## Bi1 Sc3 Se2 Te4, 2D form
PBE results
a-axis length: 4.080 Å
b lattice parameter: 7.178 Å
mean NN distance: 2.836 Å
vertical distance between the top and bottom atoms: 6.918 Å
average distance from Te to its 3 nearest neighbors: 2.894 Å

## orthorhombic ordered Ga0.75Al0.25Sb in Amm2, #38
LDA results
a-axis length: 4.296 Å
b lattice parameter: 8.593 Å
lattice parameter c: 12.15 Å
calculated density: 5.353 g/cm3
mean NN distance: 2.627 Å
average distance from Ga to its 4 nearest neighbors: 2.628 Å

## Na2MgSiO4 in Pc
PBE results
a-axis length: 5.334 Å
b lattice parameter: 5.569 Å
lattice parameter c: 8.816 Å
expt.: a = 5.26 Å (diffraction, on the paper's own axes)

## monoclinic Ni1 Pt1 Si4 Ti2 in Pm, #6, Bi substituting for Si (site 2 of 4), doped with 6.25% bismuth
PBE results
a-axis length: 5.519 Å
b lattice parameter: 3.662 Å
lattice parameter c: 6.090 Å
average distance from the impurity site to the 9 nearest atoms: 2.845 Å
change in average atomic volume: 3.435 %

## rhombohedral ordered CdS0.5Se0.5 in R3m, #160, As substituting for S, biaxially strained by -3% in the (0001) plane ({111} in cubic notation), 14.3% replaced by arsenic
PBEsol results
a-axis length: 4.086 Å
lattice parameter c: 21.42 Å
average distance from the impurity site to the 4 nearest atoms: 2.545 Å
change in average atomic volume: 0.806 %

## orthorhombic silver tetrafluoroaurate (AgAuF4) in Fmmm, #69
r²SCAN results
a-axis length: 8.066 Å
b lattice parameter: 8.067 Å
lattice parameter c: 10.77 Å

## tetragonal ordered In0.2Ga0.8As in I-4, #82, Be substituting for Ga, doped with 8.33% beryllium
PBEsol results
a-axis length: 9.043 Å
lattice parameter c: 5.677 Å
average distance from the impurity site to the 4 nearest atoms: 2.268 Å
change in average atomic volume: -2.008 %

## orthorhombic Mo1 Se1 Te1 in Pnma, #62
PBE+D3(BJ) results
a-axis length: 6.033 Å
b lattice parameter: 3.356 Å
lattice parameter c: 12.95 Å
calculated density: 7.663 g/cm3
mean NN distance: 2.623 Å
mean spacing of neighbouring layers: 6.475 Å

## orthorhombic ordered Si0.125Ge0.875 in Amm2, #38
r²SCAN results
a-axis length: 3.984 Å
b lattice parameter: 9.782 Å
lattice parameter c: 9.746 Å

## trigonal Hf2 S3 Se3 Ti1 in P3m1, #156, As substituting for S (site 3 of 3), substitution level 1/12
PBE+D3(BJ) results
a-axis length: 3.597 Å
lattice parameter c: 17.45 Å
average distance from the impurity site to the 3 nearest atoms: 2.534 Å
change in average atomic volume: -0.263 %

## hexagonal ordered W0.75Mo0.25Se2 in P-6m2, #187, Sb substituting for W (site 2 of 2), substitution level 1/9
rev-vdW-DF2 results
a-axis length: 3.355 Å
lattice parameter c: 26.01 Å
average distance from the impurity site to the 6 nearest atoms: 2.749 Å
change in average atomic volume: 2.638 %

## trigonal Nb1 S1 Te3 W1 in P3m1, #156
r²SCAN+rVV10 results
a-axis length: 3.497 Å
lattice parameter c: 13.79 Å

## zinc-blende CdTe in F-43m
PBE results
a-axis length: 6.595 Å
calculated density: 5.558 g/cm3
mean NN distance: 2.856 Å
average distance from Cd to its 4 nearest neighbors: 2.856 Å
expt.: a = 6.477 Å (cubic), density = 5.8 g/cm³ (zinc blende)

## monoclinic Cu5 Sn2 Te7 in C2, #5, In substituting for Cu (site 2 of 3), doped with 10% indium
PBEsol results
a-axis length: 13.61 Å
b lattice parameter: 6.077 Å
lattice parameter c: 9.657 Å
average distance from the impurity site to the 4 nearest atoms: 2.820 Å
change in average atomic volume: 3.442 %

## CsCl-type SiCo in Pm-3m, #221, Li substituting for Co, substitution level 1/16
PBE results
a-axis length: 2.788 Å
average distance from the impurity site to the 8 nearest atoms: 2.441 Å
change in average atomic volume: 0.306 %

## rhombohedral Al2 Li3 in R-3m, #166, Sn substituting for Al, biaxial ε_∥ = +1% in (0001) ({111} in cubic indices), 1/14 substitution
PBEsol results
a-axis length: 4.486 Å
lattice parameter c: 14.15 Å
average distance from the impurity site to the 14 nearest atoms: 2.995 Å
change in average atomic volume: 0.419 %